ordered W0.5Mo0.5O3, two-dimensional (2D) nanosheet, -1% biaxial strain in its plane | PBE0@PBE | calculated band gap: 3.43 eV
FeSn2C6P6 (#162) | rVV10 | formation energy: 0.92 eV per atom
Y2CrTeO8 (#65) | SOGGA11 | net magnetic moment: 0.17 μB per atom
intermetallic FeIn (#191), spins up-up-down | r2SCAN+SOC | density of states within about 0.2 eV of the Fermi level: 0.647 states/eV per atom | largest spin moment on one atom: 2.708 μB | largest orbital moment on one atom, in size: 0.048 μB
C8H10N2 (#14), at 4 GPa | rVV10 | volume: 7.3 Å³ per atom [experiment: C8H10N2 (P21/c) at ambient pressure: volume 9.35 Å³/atom (295 K, diffraction)]
Sc2O2Se (#71) | PBE0 | calculated smallest direct gap: 4.570 eV
hafnium vanadium nitride HfV2N2 (#71) | DFT-PBEsol | formation energy: -1.33 eV per atom
chromium boride Cr2B3 (#63) | PET-OMat-S (machine-learned potential) | volume: 7.9 Å³ per atom [experiment: volume 8.10 Å³/atom (diffraction)]
InB3N2P2 (#25), +1.5% biaxial strain in the (010) plane | HSEsol | onset of strong absorption (10 per μm): 1.034 eV | reflectance at 589 nm: 32.58 % | refractive index at 589 nm: 3.105 | extinction coefficient at 589 nm: 1.253 | refractive index at 193 nm: 2.172 | extinction coefficient at 193 nm: 0.690
BaVI4 (P2/m) | DFT-PBEsol | net magnetic moment: 0.50 μB per atom
TaCr2BC (Pmc21) | DFT-PBEsol | formation energy: -0.10 eV per atom
Ga7NP6 (I-4m2) | DFT-r2SCAN | mean electron effective mass: 0.19 electron masses
CaMn2P2 (P-3m1) | N12 | volume: 15.7 Å³ per atom
yttrium iron carbide Y2FeC2 (#12) | MS-PBEl (remark: doubtful: the cells may be in different spin or electronic states, so their differences needn't come from the stated change) | density of states within about 0.2 eV of the Fermi level: 0.530 states/eV per atom | spin polarisation near the Fermi level: 15.67 % | largest spin moment on one atom: 0.900 μB
HfTiMo2O10 (P-1), +0.8% uniaxial strain along [001] | SevenNet-l3i5 (machine-learned potential) | energy relative to the unstrained cell: 0.662 meV/atom | uniaxial stress, positive in tension: 1.615 GPa
Mo3Ir2NiSi3 (P3m1) | DFT-r2SCAN | bulk modulus: 203 GPa
intermetallic Sr2Ni3 (#164) | SevenNet-l3i5 (machine-learned potential) | volume: 24.9 Å³ per atom
Cd5BeSe4Te2 (#156) | SOGGA | bulk modulus: 50 GPa
intermetallic NbAg2 (#191), +3.38% shear strain between [0001] and [1-100] | optPBE-vdW | density of states within about 0.2 eV of the Fermi level: 0.352 states/eV per atom | mean Fermi velocity: 4.453 10⁵ m/s | energy relative to the unstrained cell: 2.082 meV/atom | shear stress: 1.124 GPa
PbGe3 (P-4m2), +1% biaxial strain in the (110) plane | WC | density of states within about 0.2 eV of the Fermi level: 0.124 states/eV per atom
intermetallic Ta5WCo4 (#123) | EAM (force field) | shear modulus (Hill average): 45.35 GPa | Young's modulus (Hill average): 125.1 GPa | elastic constant C11: 187.8 GPa | elastic constant C12: 170.7 GPa | elastic constant C13: 155.8 GPa | elastic constant C33: 220.5 GPa
Sb2SeTe2 (#160) | r2SCAN+rVV10 | formation energy: -0.18 eV per atom
Cu3AsTe4 (#121) | PET-OMat-S (machine-learned potential) | lowest optical phonon at the zone centre (negative if imaginary): 51.39 cm⁻¹
Ni9AuSn2 (P4/mmm) | MACE-MPA-0 (machine-learned potential) | shear modulus (Hill average): 76.11 GPa | Young's modulus (Hill average): 198.4 GPa | elastic constant C11: 239.3 GPa | elastic constant C12: 135.6 GPa | elastic constant C13: 134.8 GPa | elastic constant C33: 228.0 GPa
CO2 (#64) | rev-vdW-DF2 | onset of strong absorption (10 per μm): 7.658 eV | reflectance at 589 nm: 5.122 % | refractive index at 589 nm: 1.585 | extinction coefficient at 589 nm: 0.000 | refractive index at 193 nm: 1.928 | extinction coefficient at 193 nm: 0.000 [experiment: CO2 (solid, Pa-3): refractive index 1.41 (at 589 nm)]
InPbIO6 (#149) | B3LYP | volume: 15.5 Å³ per atom
lanthanum yttrium oxide La7YO12 (#6), -1.6% biaxial strain in the (001) plane | DFT-PBEsol | energy relative to the unstrained cell: 5.635 meV/atom | mean in-plane stress, positive in tension: -3.681 GPa
NbNi2Sn (Fm-3m) | N12 | volume: 14.3 Å³ per atom [experiment: volume 14.58 Å³/atom (diffraction)]
I2Br (#5), -1% uniaxial strain along [100] | evGW0@r2SCAN (remark: doubtful: the step to a band edge, which was taken from another method's bands, may not hold here) | calculated smallest direct gap: 3.046 eV
ordered Hg0.75Mg0.25S (#38), +3.6% shear strain between [001] and [010] | BEEF-vdW | energy relative to the unstrained cell: 2.384 meV/atom | shear stress: 0.799 GPa
titanium tantalum tin sulfide TiTaSnS6 (#8), on the lattice of HfTaSnS6 | r2SCAN+rVV10 | density of states within about 0.2 eV of the Fermi level: 0.300 states/eV per atom
intermetallic Y3Pd2Zn4 (#12) | DFT-r2SCAN | density of states within about 0.2 eV of the Fermi level: 0.642 states/eV per atom